Computed values

In the lab, unstrained SnS2 (4-layer polytype, P63mc) shows a band gap of 2.22 eV (optical absorption).
Q: What does LDA (VWN) give for 4H-SnS2 [P6_3mc] (biaxially strained by +1.6% in the (0001) plane)?
A: The theoretical band-gap energy is 0.7 eV.

Q: What does GGA-PBE give for alpha-MoSi2 [I4/mmm] (at 12 GPa)?
A: The theoretical band-gap energy is 0.0 eV.

Q: What does GGA-PBE give for Ir3NiSi8 [Pmmm]?
A: The theoretical band-gap energy is 0.0 eV.

In the lab, unstrained CsCl (Pm-3m) shows a band gap of 8.3 eV.
Task: estimate the HSE result for B1 CsCl (+2% uniaxial deformation along [110], cell otherwise fixed).
Answer: theoretical band-gap energy 6.2 eV